Calculated properties

Task: estimate the HSE06+D3(BJ) result for InTe (R3m, rhombohedral) ((0001) plane strained biaxially by -3%).
Answer: calculated bandgap 1.01 eV
Measurements on unstrained InTe (tetragonal TlSe-type, I4/mcm) find a band gap of 0.4 eV (77 K, scanning tunnelling spectroscopy).

Q: What does HSE06 give for InCs$_3$Cl$_6$ (R$\bar{3}$, rhombohedral)?
A: The calculated bandgap is 5.19 eV.

Q: What does PBEsol give for half-Heusler NiZrGe?
A: The cell volume per atom is 16.4 A^3/atom.

Q: What does PET-OMat-S (machine-learned potential) give for CuHg2BS4 (I-4)?
A: The arithmetic mean of the Voigt and Reuss shear moduli is 26.55 GPa, the E$_{VRH}$ is 70.66 GPa, the C$_{11}$ is 97.08 GPa, the C$_{12}$ is 58.42 GPa, the C$_{13}$ is 59.17 GPa and the C$_{33}$ is 81.19 GPa.

Q: What does r2SCAN give for ZnLaPO (R$\bar{3}$m, rhombohedral) (keeping the YZnPO lattice)?
A: The mean NN distance is 2.334 Å and the mean bond length between the La site and its 4 nearest neighbours is 2.343 Å.

Task: estimate the vdW-DF-cx result for TaNb2Rh3 (P4/mmm).
Answer: calculated bandgap 0.00 eV

Q: What does PET-MAD-S 1.6+D3(BJ) (machine-learned potential) give for CdZn$_2$Te$_3$ (Cmc2$_1$, orthorhombic)?
A: The lowest zone-centre optic mode frequency (negative when imaginary) is 37.61 1/cm.

Q: What does HSE06 give for Cu$_5$Ge (P2/m, monoclinic)?
A: The mean density of states in a window of roughly ±0.4 eV centred on E$_F$ is 0.228 states/eV per atom.

Q: What does LAK give for Sn$_2$Sr$_3$Li$_4$N$_6$ (C2/m, monoclinic)?
A: The conduction-band effective mass is 0.29 m₀.

Task: estimate the Stillinger-Weber (force field) result for Hg2ZnSTe2 (Cm).
Answer: arithmetic mean of the Voigt and Reuss shear moduli 18.31 GPa, E$_{VRH}$ 49.36 GPa, polycrystalline Poisson's ratio ν (Hill average) 0.348, polycrystalline longitudinal sound velocity 3.285 km/s, polycrystalline transverse sound velocity 1.587 km/s and Debye temperature from elastic constants 173.5 K

Task: estimate the PBEsol result for In3Ga2P5 (I-4m2) (remark: without LO-TO splitting).
Answer: highest phonon wavenumber at q = 0 (without LO–TO splitting) 353 1/cm

Q: What does MS0 give for LaAu2Ge2 (I4/mmm)?
A: The mean density of states in a window of roughly ±0.2 eV centred on E$_F$ is 0.279 states/eV per atom.

Q: What does PBEsol give for GaAlP2 (R3m) (at 6 GPa)?
A: The cell volume per atom is 19.1 A^3/atom.

Task: estimate the r2SCAN result for NiAu (P4/nmm) (at 4 GPa).
Answer: mean density of states in a window of roughly ±0.2 eV centred on E$_F$ 0.709 states/eV per atom, Fermi-surface average of v$_F$ 3.349 10⁵ m/s, spin polarization near E$_F$ -61.50 % and largest on-site spin moment 0.682 μ_B

Q: What does OFR2 give for ZrWNb2N4 (P3m1)?
A: The E$_f$ is -1.20 eV/atom.

Task: estimate the r2SCAN result for TiW$_3$ (Pmm2, orthorhombic).
Answer: ρ 15.42 g/cm^3, mean NN distance 2.590 Å, length of lattice vector a 5.066 Å, b-axis lattice constant 5.069 Å, lattice parameter c 5.026 Å and average distance from the Ti site to its first coordination shell 2.887 Å